Simulation summary

compound & symmetry & case & measured & theory & remark & mean atomic volume [Å³/atom] \\
\hline
ordered Zr$_{0.5}$Ti$_{0.5}$O$_2$ & C2/m, No. 12 & uniaxial strain ε = +0.8% along [010] & - & MACE-MPA-0+D3(BJ) (machine-learned potential) & - & 13.7 \\
NbZrBa$_2$O$_6$ & P4/mmm, No. 123 & uniaxial strain ε = +2% along [100] & - & MACE-MPA-0 (machine-learned potential) & - & 15.0 \\
Pd$_2$Pt$_4$GeSi$_2$ & Immm, No. 71 & uniaxial strain ε = +3% along [010] & - & r2SCAN & - & 15.9 \\
ordered Al$_{1.5}$Ga$_{0.5}$S$_3$ & R3, No. 146 & - & - & MACE-MPA-0+D3(BJ) (machine-learned potential) & - & 17.3 \\
cubic spinel In$_2$ZnO$_4$ & - & - & - & CHGNet 0.3.0 (machine-learned potential) & - & 13.2 \\
Ti$_3$SrBa$_2$O$_9$ & P3m1, No. 156 & -0.75% (001) biaxial strain & - & rigid-ion Morse (force field) & doubtful & 12.4 \\
VBiO$_4$ & P$\bar{1}$, No. 2 & under an applied pressure of 5 GPa & VBiO4 (Pbcn) at ambient pressure: volume 13.51 Å³/atom (diffraction) & MACE-MPA-0 (machine-learned potential) & - & 12.3 \\
InBAs$_2$ & R3m, No. 160 & - & - & PBE & - & 21.5 \\
Ti3Al & P63/mmc & -0.5% uniaxial strain along [0001] & unstrained Ti3Al (P63/mmc): volume 16.72 Å³/atom (300 K, diffraction) & r2SCAN+rVV10 & - & 16.4 \\
Ga$_2$InP$_3$ & Cm, No. 8 & uniaxial strain ε = +1.5% along [100] & - & PBEsol & - & 21.9 \\
SnAuNi$_2$ & P4/mmm, No. 123 & +1.2% (001) biaxial strain & - & PET-OMat-S (machine-learned potential) & - & 14.9 \\
inverse spinel In$_2$CdO$_4$ & Imma, No. 74 & +0.75% (001) biaxial strain & unstrained In2CdO4 (Fd-3m): volume 13.75 Å³/atom (diffraction) & PBEsol & - & 13.9 \\
TaZrSi$_2$ & Pmm2, No. 25 & - & - & PBE & - & 17.0 \\
FeS & P6$_3$/mmc, No. 194 & - & FeS (P-62c): volume 15.10 Å³/atom (diffraction) & PBE & - & 12.2 \\
In2GaAl3N6 & Cm & - & - & PBEsol & - & 12.1 \\
MnS & R$\bar{3}$m, No. 166 & uniaxial strain ε = +0.8% along [0001] & unstrained MnS (F-43m): volume 21.95 Å³/atom (diffraction) & WC & - & 16.3 \\
TaNb3S8 & P-6m2 & - & - & PBE+D3(BJ) & - & 18.8 \\
Au$_6$Cs$_4$S$_5$ & P31m, No. 157 & uniaxial strain ε = +1.5% along [0001] & unstrained Au6Cs4S5 (P31m): volume 32.04 Å³/atom (diffraction) & PET-OMat-S (machine-learned potential) & - & 36.3 \\
WMoN2 & Pmma & - & - & PET-OMAD-S (machine-learned potential) & doubtful: the cells may differ in a second way, such as a distortion that only some of them made, so their differences needn't come from the stated change & 9.9 \\
AgNO$_3$ & R3c, No. 161 & - & AgNO3 (Pbca): volume 12.97 Å³/atom (diffraction) & PBE & - & 13.6 \\
PbAg$_2$ & Fm$\bar{3}$m, No. 225 & - & - & PET-OMat-S (machine-learned potential) & - & 25.5 \\
Cu & Fm$\bar{3}$m, No. 225 & uniaxial strain ε = +3% along [111] & unstrained Cu (Fm-3m): volume 11.83 Å³/atom (diffraction) & r2SCAN & - & 11.6 \\
Al$_3$CuNiRu & Amm2, No. 38 & - & - & LDA & - & 12.3 \\
ScCuO$_2$ & R3m, No. 160 & under an applied pressure of 1.5 GPa & ScCuO2 (P63/mmc) at ambient pressure: volume 12.78 Å³/atom (200 K, diffraction) & PBEsol & - & 12.2 \\